Computed values

| compound | symmetry | system | measured | functional | remark | result |
|---|---|---|---|---|---|---|
| WAl12 | Im-3 | Ti substituting for Al, 8.33% Ti | - | DFT-LDA | - | density of states within about 0.4 eV of the Fermi energy 0.502 states/eV per atom |
| Sr2AuAg3Al4 | C222 | Si-on-Al substitution (site 2 of 3), substituted fraction x = 1/12 | - | SevenNet-0 (machine-learned potential) | - | substitution energy 0.3 eV |
| CdS | R3m | (11-20) surface, 10.3 Å film | bulk CdS (phase not stated): band gap 2.3 eV (Pt-loaded photocatalyst) | HSE | - | computed bandgap 2.6 eV |
| NiWO4 | P2/c | H substituting for O (next to 1 Ni and 2 W), 12.5% H | - | TM | not the ground state | total magnetic moment per cell 3 Bohr magnetons; largest local spin magnetic moment μ_spin 1.470 Bohr magnetons |
| In3Ga3Al2P8 | P222 | Zn-on-Al substitution, substituted fraction x = 1/4 | - | rev-vdW-DF2 | - | computed widest band gap in the vicinity of the Fermi level 1.200 eV; computed energy separation between the highest filled and lowest empty states 0.000 eV |
| BaRh2Zn | R-3m | (11-20) surface plane, 8.8 Å thick film | - | r2SCAN+SOC | - | surface formation energy 1.1 J/m² |
| CsNaZnS2 | C2/c | (100) surface plane, 10.0 Å thick film | - | SCAN | - | EA 2.7 eV |
| AuAg4In | Cmmm | (100) surface plane, 6.1 Å thick film | - | DFT-LDA | doubtful | density of states within about 0.2 eV of the Fermi energy 0.296 states/eV per atom |
| Ba2PdSn6 | P-3m1 | (10-10) surface plane, 17.8 Å thick film | - | GGA-PBEsol | - | density of states within about 0.2 eV of the Fermi energy 0.372 states/eV per atom |
| La3Mn2N5 | Immm | - | - | HISS | not the ground state | net magnetic moment μ 0.8 μ_B/atom |
| L10 NbIr | - | Al-on-Nb substitution, 6.25% Al-doped | - | r²SCAN | - | lattice constant a 2.868 Å; unit-cell edge length c 3.830 Å; mean distance between the dopant and its 12 nearest neighbours 2.793 Å; volumetric strain based on volume per atom -0.606 % |
| V4AuAlC2 | P-6m2 | (11-20) surface, 7.2 Å film | - | r2SCAN+SOC | - | work function φ 4.1 eV |
| TeAsI | P2_1/m | freestanding sheet, 4 layers thick | - | HISS+SOC | - | valence band maximum below the vacuum level 5.9 eV |
| Sc4Pt3Ag | R-3m | neutral H interstitial, calculated in a cell of 32 atoms | - | GGA-PBEsol | - | density of states within about 0.4 eV of the Fermi energy 0.682 states/eV per atom |
| KAs2 | C2/m | - | KAs2 (phase not stated): formation enthalpy -127.2 kJ/mol (298 K) | GGA-PBEsol | - | ΔEf -0.3 eV per atom |
| MgCd2SSe2 | Cmc21 | - | - | GGA-PBEsol | - | hole effective mass (harmonic mean over directions) 0.381 mₑ; G_VRH 15.54 GPa; E_Hill 42.49 GPa; Poisson's ratio from the Hill-averaged bulk and shear moduli 0.367; longitudinal wave velocity of the polycrystalline aggregate 3.991 km s⁻¹ |
| Cd7ZnS8 | Imm2 | neutral vacancy on the Cd sublattice (site 3 of 4), supercell size: 32 atoms, reference: pure elements | - | r²SCAN | - | E_form 3.2 eV |
| ZrMoTe4 | Cm | freestanding sheet, 1 layer thick | - | rVV10 | doubtful: the average over energy may be far from the value at the Fermi level itself, and can even change the other way | density of states within about 0.2 eV of the Fermi energy 0.781 states/eV per atom |
| SnPt3S3Se5 | Pm | neutral vacancy on the S sublattice (next to 1 Pt and 2 Sn), calculated in a cell of 24 atoms | - | GW (G0W0 from r2SCAN) | - | computed widest band gap in the vicinity of the Fermi level 1.056 eV; computed energy separation between the highest filled and lowest empty states 1.056 eV |
| KGdS2 | R-3m | (11-20) surface plane, 4.0 Å thick film | - | r²SCAN | - | valence band maximum below the vacuum level 5.3 eV |
| Ce2Br5 | P2_1/m | - | - | MS1 | doubtful: it includes the strain energy of another functional's geometry | ΔEf -2.0 eV per atom |
| Cs2CuAuI6 | I4/mmm | neutral vacancy on the I sublattice (6-fold site), calculated in a cell of 30 atoms | - | r2SCAN+D4 | - | total magnetic moment per cell 1 Bohr magnetons; largest local spin magnetic moment μ_spin 0.302 Bohr magnetons |
| Rb2CaZn2S4 | C2/m | - | - | HSE | - | ΔEf -1.4 eV per atom |
| Ga4Al2PAs5 | P1 | - | - | DD-RSH-CAM | - | computed widest band gap in the vicinity of the Fermi level 1.833 eV; computed energy separation between the highest filled and lowest empty states 1.833 eV |
| HfTi5N4 | P-1 | C substituting for N (next to 1 Hf and 5 Ti), 1 in 12 | - | GAM | doubtful: it includes the strain energy of another functional's geometry | substitution energy 1.4 eV |
| TeSe3O8 | Pm | - | - | MACE-MPA-0+D3(BJ) (machine-learned potential) | - | atomic volume 15 Å3/atom |
| Co2FeSi | Fm-3m | Ru-on-Co substitution, substituted fraction x = 1/16 | - | DFT-LDA | doubtful | total magnetic moment per cell 38.08 Bohr magnetons |
| Mg2CdZn2S5 | I-4m2 | As-on-S substitution (next to 2 Cd and 2 Mg), substituted fraction x = 1/25 | - | r²SCAN | - | total magnetic moment per cell 1 Bohr magnetons; largest local spin magnetic moment μ_spin 0.374 Bohr magnetons |
| CaNbBi2O8 | Cmmm | - | - | r2SCAN+D3(BJ)-ATM | - | atomic volume 14 Å3/atom |
| NiPSe3 | C2/m | freestanding sheet, 1 layer thick | - | r²SCAN | not the ground state | valence band maximum below the vacuum level 5.2 eV |
| Cu2O | Cmcm | (100) surface plane, 11.0 Å thick film | Cu2O (cuprite, Pn-3m): electron affinity 3.2 eV | HSE | - | EA 3.8 eV |
| SrNiCuGa | R3m | Ca-on-Sr substitution, substituted fraction x = 1/8 | - | HSE12 | - | density of states within about 0.4 eV of the Fermi energy 0.370 states/eV per atom |